Computed values

Crystal  Symmetry  System  Functional  Remark  Result  measured
Pt2CuAl  Pmmm, orthorhombic  -  hybrid DFT (HSE06)  -  DOS near EF (about ±0.2 eV) 0.174 states/eV per atom; mean Fermi speed 11.16 10⁵ m/s; Voigt–Reuss–Hill shear modulus 79.79 GPa; Young's modulus (Voigt–Reuss–Hill average) 212.1 GPa; energy per atom referenced to the P4/mmm structure 8.90 meV per atom; VRH Poisson's ratio 0.329  -
ZnSnSSe  P63mc, hexagonal  -0.5% biaxial strain in the (0001) plane  r2SCAN+rVV10  -  V/N 26.0 A^3/atom  -
stannite Cu2ZnGeSe4  -  -1% biaxial strain in the (100) plane  SevenNet-0+D3(BJ) (machine-learned potential)  -  strain energy Es 0.631 meV per atom; mean in-plane normal stress in the tension-positive convention -0.468 GPa  -
Ti6O  P-31m, trigonal  -  hybrid DFT (HSE06)  -  V/N 15.0 A^3/atom  volume = 15.43 Å³/atom (diffraction)
RbKHgSb  P-3m1, trigonal  -  hybrid DFT (HSE06)  doubtful: it includes the strain energy of another functional's geometry  formation enthalpy -0.30 eV atom⁻¹  -
CH3N3O2Se  P-1, triclinic  -  rVV10  -  lowest optical-branch frequency at the BZ center (negative for an imaginary mode) 50.99 cm⁻¹  -
CaRh2O6  P-31m, trigonal  on the lattice of SrRh2O6  DFT (r2SCAN)  -  mean distance to the closest neighbouring atom 2.024 angstrom; average distance from the Ca site to its 6 nearest neighbors 2.486 angstrom  -
HgCd4Se2Te3  R3m, rhombohedral  -  Stillinger-Weber (force field)  without LO-TO splitting  maximum zone-center phonon frequency (no LO-TO splitting) 242 cm⁻¹  -
Fe3Al2Ge  P-3m1  -  PBEsol+SOC  -  magnetization M 0.16 μB/atom  -
MgCd5S3Te3  P3m1, trigonal  on the lattice of MgHg5S3Te3  DFT-PBEsol  -  bulk modulus B 44 GPa  -
orthorhombic MgSiN2  -  at 2 GPa  DFT (r2SCAN)  -  V/N 10.5 A^3/atom  -
Re3MoO12  Pmmm  -  WC  -  formation enthalpy -1.80 eV atom⁻¹  -